Calculated properties

WTa3 (#123) by rSCAN => average volume per atom 17.3 Å³/atom
CsWBr6 (R-3m), +3% biaxial strain in the (0001) plane by SevenNet-l3i5 (machine-learned potential) => average volume per atom 40.3 Å³/atom
Pt2Ir2Sr4C3N (#69) by r2SCAN meta-GGA => average volume per atom 19.5 Å³/atom
Ga2Ir2Sc (#139) by r2SCAN meta-GGA => average volume per atom 16.9 Å³/atom
hexagonal WSi2, +0.8% uniaxial strain along [11-20] by SCAN => average volume per atom 13.3 Å³/atom; vs experiment: unstrained WSi2 (I4/mmm): volume 13.48 Å³/atom (diffraction)
Zn2Ca3Sr (#99) by r2SCAN meta-GGA => average volume per atom 32.0 Å³/atom
stannite ZnCu2GeS4 (#121) by CHGNet 0.3.0 (machine-learned potential) => average volume per atom 19.1 Å³/atom
Cu2SrSiS3Se (#1), +0.8% biaxial strain in the (001) plane by DFT (PBEsol) => average volume per atom 20.7 Å³/atom
Al2Te3 (#9) by DFT (PBEsol) => average volume per atom 31.1 Å³/atom
GaCoRuTi (#216) by rSCAN => average volume per atom 13.0 Å³/atom
LiCa2AsO (P4/mmm) by MACE-MPA-0 (machine-learned potential) => average volume per atom 18.3 Å³/atom
Zn3CaSeTe3 (#160), at 6 GPa by SevenNet-l3i5 (machine-learned potential) => average volume per atom 27.7 Å³/atom
GaSrH5 (#4) by DFT (PBEsol) => average volume per atom 11.5 Å³/atom
NiTaB (#63) by r2SCAN meta-GGA => average volume per atom 11.0 Å³/atom
ZnS (#156) by HSE06 hybrid DFT => average volume per atom 20.0 Å³/atom; vs experiment: ZnS (16-layer polytype, P63mc): volume 19.78 Å³/atom (diffraction)
Cu2NiSi (#139) by MACE-MPA-0 (machine-learned potential) => average volume per atom 11.4 Å³/atom
B19 IrMo, -2% biaxial strain in the (001) plane by HSEsol+SOC => average volume per atom 13.9 Å³/atom; vs experiment: unstrained IrMo (Pmma): volume 14.64 Å³/atom (diffraction)
double perovskite TaAlSr2O6 (#225), +1% biaxial strain in the (110) plane by PET-OMat-S+D3(BJ) (machine-learned potential) => average volume per atom 12.1 Å³/atom
GaLiSeS (#24) by rev-vdW-DF2 => average volume per atom 21.9 Å³/atom
PdBaAsO6 (#149) by HSE06 hybrid DFT => average volume per atom 14.2 Å³/atom
Ga2InBAsP3 (#8) by GFN1-xTB (tight binding) => average volume per atom 20.7 Å³/atom
ScYSe2 (#8) by BEEF-vdW => average volume per atom 22.7 Å³/atom
GaIr2Sc (#225), -1% biaxial strain in the (110) plane by HSE06 hybrid DFT => average volume per atom 14.7 Å³/atom
D022 VPt3 (I4/mmm) by BEEF-vdW => average volume per atom 15.2 Å³/atom; vs experiment: volume 14.58 Å³/atom (diffraction)